Simulation summary

GGA-PBE run on RuCo2Cu (space group Cm), -1.5% biaxial strain in the (100) plane (remark: doubtful) finished: magnetization M = 0.93 Bohr magnetons per atom
GGA-PBE run on Fe5Pd3Pt2 (space group #166), on the lattice of Fe5Mn3Pt2 finished: magnetization M = 1.64 Bohr magnetons per atom
DFT-LDA run on Co3Pb2 (space group #166) finished: magnetization M = 0.67 Bohr magnetons per atom
GGA-PBE run on RuCo (space group #166) finished: magnetization M = 0.00 Bohr magnetons per atom
PBE+U run on Mg3EuGe3 (space group #63) finished: magnetization M = 1.01 Bohr magnetons per atom
r²SCAN run on Cs4IrPtF12 (space group #164) finished: magnetization M = 0.06 Bohr magnetons per atom
WC run on NaVO2S (space group P4/mmm), on the lattice of NaTaO2S finished: magnetization M = 0.00 Bohr magnetons per atom
HSE run on Ba2FeNbO6 (space group Fm-3m) finished: magnetization M = 0.50 Bohr magnetons per atom
GGA-PBEsol run on Sr2HfFeO6 (space group #225), -1.6% biaxial strain in the (001) plane finished: magnetization M = 0.20 Bohr magnetons per atom
GGA-PBEsol run on CdMnCl4, sheet, +1% uniaxial strain in its plane, at right angles to a shortest lattice vector finished: magnetization M = 0.83 Bohr magnetons per atom
r²SCAN run on CdNi3Sn4O12 (space group #204) finished: magnetization M = 0.30 Bohr magnetons per atom
GGA-PBE run on EuMg2Sb2 (space group #164), at 6 GPa finished: magnetization M = 1.40 Bohr magnetons per atom [experiment: EuMg2Sb2 (trigonal CaAl2Si2-type, P-3m1) at ambient pressure: saturation moment per atom = 1.4 μB (single crystal, in a saturating field, 1.8 K, isothermal magnetization up to 5.5 T)]
r²SCAN run on Ag3Ti3CrO8 (space group #166) finished: magnetization M = 0.20 Bohr magnetons per atom
LDA+U run on Li2NiMn3O8 (space group #166), -0.5% biaxial strain in the (0001) plane (remark: not the ground state) finished: magnetization M = 0.79 Bohr magnetons per atom [experiment: unstrained LiNi0.5Mn1.5O4 (alloy, spinel): saturation moment per atom = 0.469 μB (4.2 K)]
GGA-PBE run on Ni4N (space group #221), -0.5% biaxial strain in the (110) plane finished: magnetization M = 0.35 Bohr magnetons per atom
GGA-PBE run on Hf3CrCo5Ni3 (space group #160) finished: magnetization M = 0.49 Bohr magnetons per atom